RPBE run on CeNiGa(101) surface (No. 62) finished: RPBE ΔE_ads(*N) = -1.31 eV
r2SCAN run on Y5Se2S5(001) surface (No. 12) finished: r2SCAN molecular adsorption energy of NH3 = -1.24 eV
r2SCAN run on Lu5Ge3 (No. 62) finished: formation energy from the elements = -0.8 eV atom⁻¹ [observed: Lu5Ge3 (P63/mcm): formation enthalpy = -744.8 kJ/mol (298.15 K)]
r2SCAN run on CuAuTlP2 (No. 63) finished: cell volume per atom = 20 Å³ per atom
r2SCAN+rVV10 run on Na2ZrSe2(0001) surface (No. 164) finished: surface energy γ = 0.3 J/m^2
r2SCAN run on TaNi2Ru (No. 131) finished: density ρ = 12.89 g/cm³, signed distance to the hull of all other phases (positive above) = -9 meV/atom, E_coh per atom = 6.19 eV atom⁻¹, DOS at E_F = 0.44 per eV per atom
HSEsol run on Pb31TeSe32 (P1) finished: cell volume per atom = 28 Å³ per atom
r2SCAN run on CaBAsO5 (P31), neutral O vacancy finished: vacancy-induced change in total magnetic moment = 0.00 μ_B
r2SCAN run on ThZr5C3N3 (P21/m), (001) surface finished: surface energy γ = 0.8 J/m^2
r2SCAN run on Hf5RhGa2 (No. 140), neutral gallium vacancy (V_{Ga}), μ_Ga at the Ga-rich limit finished: formation energy E_f = 3.1 eV
r2SCAN run on YThBeAl2Si3 (No. 156) finished: formation energy from the elements = -0.5 eV atom⁻¹
r2SCAN+rVV10 run on ZnN4H8Cl2 (No. 12) finished: formation energy from the elements = -0.5 eV atom⁻¹
r2SCAN run on KTi4Mo2N7 (P-3m1) finished: cell volume per atom = 10 Å³ per atom
r2SCAN run on ZrTi7O16 (C2/m) finished: cell volume per atom = 12 Å³ per atom
r2SCAN run on PbCd7Cl12F6(0001) surface (No. 149) finished: semilocal ionization energy = 8.42 eV, electron affinity E_ea calculated with a semilocal XC functional = 6.28 eV
r2SCAN run on ordered KHf0.75Ti2.25N4 (No. 99) finished: total magnetic moment per atom = 0.0 μB/atom
r2SCAN run on ZnAlAsTe (P-421m) finished: bulk modulus B_0 = 61 GPa
r2SCAN run on Tl7Ru8O28 (R-3m) finished: density ρ = 8.42 g/cm³, signed distance to the hull of all other phases (positive above) = 1 meV/atom, E_coh per atom = 4.38 eV atom⁻¹, DOS at E_F = 0.32 per eV per atom
PBEsol run on LiAsO3 (No. 12) finished: total magnetic moment per atom = 0.0 μB/atom
HSE06 run on Sc3InO6 (No. 54) finished: calculated E_g^dir = 4.89 eV
r2SCAN run on Li4BaZn (Pmmm), (010) surface finished: N adsorption energy (r2SCAN) = -1.58 eV
r2SCAN+rVV10 run on TaSe3 (No. 11) finished: calculated energy gap = 0.0 eV [observed: band gap = 0 eV (a metal, no gap)]
HSE06 run on Al2SbTe (No. 164) finished: calculated E_g^dir = 1.22 eV, calculated E_g (with SOC) = 1.01 eV
r2SCAN+rVV10 run on Ba6CaZr(BO3)6 (R-3) finished: formation energy from the elements = -3.2 eV atom⁻¹